Formula & Symmetry & Case & Method & Remark & Result & observed \\
\hline
GaAl$_{2}$P$_{2}$As & I4mm, tetragonal & - & DFT (r2SCAN) & - & formation energy from the elements -0.2 eV/atom & - \\
Sn$_{2}$Rh & I4/mcm, tetragonal & - & HSE12s & - & mean density of states in a window of roughly ±0.2 eV centred on E$_{F}$ 0.248 states/eV per atom & - \\
GaGeBi$_{2}$ & Fm-3m, cubic & - & AM05 & - & average volume per atom 24 A^3/atom & - \\
Sn4Ta4TeSe3 & I4mm & +2% biaxial strain in the (001) plane, other dimensions held & AM05 & - & mean density of states in a window of roughly ±0.4 eV centred on E$_{F}$ 0.417 states/eV per atom & - \\
Ba2ZnAsBi & P21/m & - & DFT (PBEsol) & - & average volume per atom 35 A^3/atom & - \\
NbZrCrN$_{3}$ & I4mm, tetragonal & - & SevenNet-0 (machine-learned potential) & without LO-TO splitting & highest optical phonon frequency at Γ 510 cm-1 & - \\
Al$_{4}$CoLu & Cmcm, orthorhombic & - & WC & doubtful: it includes the strain energy of another functional's geometry & formation energy from the elements -0.5 eV/atom & - \\
CdYCsCl$_{6}$ & P312, trigonal & - & DFT (r2SCAN) & - & mass per unit volume 2.859 g/cm3; mean NN distance 2.741 angstrom; lattice parameter a 6.893 angstrom; lattice parameter c 7.719 angstrom; mean bond length between the Y site and its 6 nearest neighbours 2.648 angstrom & - \\
C$_{6}$H$_{17}$PN$_{2}$O$_{5}$ & P-1, triclinic & - & r²SCAN+D3(BJ) & - & calculated minimum vertical band gap 5.490 eV & - \\
Ni$_{5}$Pd$_{2}$Co$_{5}$ & C2/m, monoclinic & - & DFT (r2SCAN) & - & mean density of states in a window of roughly ±0.4 eV centred on E$_{F}$ 0.872 states/eV per atom; spin polarisation of the electronic states near the Fermi level -69.20 %; largest single-site spin moment (m$_{max}$) 2.029 μ_B & - \\
LiPt3 & Pm-3m & - & DFT (r2SCAN) & doubtful & mean carrier speed at the Fermi energy 5.245 10⁵ m/s & - \\
ScSeCl & Pmmn, orthorhombic & - & HSE06+D3 & - & calculated minimum vertical band gap 2.442 eV; Hill shear modulus 16.47 GPa; Hill-averaged Young's modulus 40.80 GPa; Hill-averaged Poisson ratio 0.238 & - \\
PdIr$_{2}$Zr & P4/mmm, tetragonal & - & DFT (r2SCAN) & - & elastic-constant Debye temperature T$_{D}$ 391.1 K & - \\
In3AlP3Sb & Pm & - & DFT (PBEsol) & - & average volume per atom 26 A^3/atom & - \\
AgAuCl$_{6}$ & P312, trigonal & +2.25% (0001) biaxial strain, out-of-plane dimension fixed & DFT (r2SCAN) & - & calculated VBM–CBM gap 0.3 eV & - \\
AlB2-type HfB$_{2}$ & - & - & DFT (PBEsol) & - & R at 589 nm 52.80 %; RI at 589 nm 3.628 & - \\
W$_{8}$Nb & I4/mmm, tetragonal & biaxial ε$_{∥}$ = -3%, (001) plane & DFT (r2SCAN) & - & average volume per atom 16 A^3/atom & - \\
TmCsS$_{2}$ & R-3m, rhombohedral & +2% (0001) biaxial strain, out-of-plane dimension fixed & r²SCANh & - & calculated VBM–CBM gap 0.0 eV & - \\
L21 FeCo$_{2}$Ge & - & - & MGGAC & - & net magnetization 1.5 μ_B/atom & saturation moment per atom = 1.385 μB (full-Heusler) \\
In$_{3}$NiCo$_{2}$ & I4/mmm, tetragonal & ordering with I4/mmm symmetry, 67% of pairs unlike & DFT (PBEsol) & - & formation energy from the elements 0.0 eV/atom & - \\
Ni3AgSn3 & Cm & on the lattice of Ni3CuSn3 & DFT (PBEsol) & - & mean density of states in a window of roughly ±0.2 eV centred on E$_{F}$ 0.506 states/eV per atom & - \\
Cu$_{2}$Rh$_{5}$ & Immm, orthorhombic & - & hybrid DFT (HSE06) & - & calculated VBM–CBM gap 0.0 eV & - \\
CrCu3 & Pmmn & +2% biaxial strain in the (001) plane & DFT (PBEsol) & - & net magnetization 0.0 μ_B/atom & - \\
pyrochlore V$_{2}$Y$_{2}$O$_{7}$ & - & at 6 gigapascals & optPBE-vdW & - & spin polarisation of the electronic states near the Fermi level 98.01 %; largest single-site spin moment (m$_{max}$) 1.005 μ_B & - \\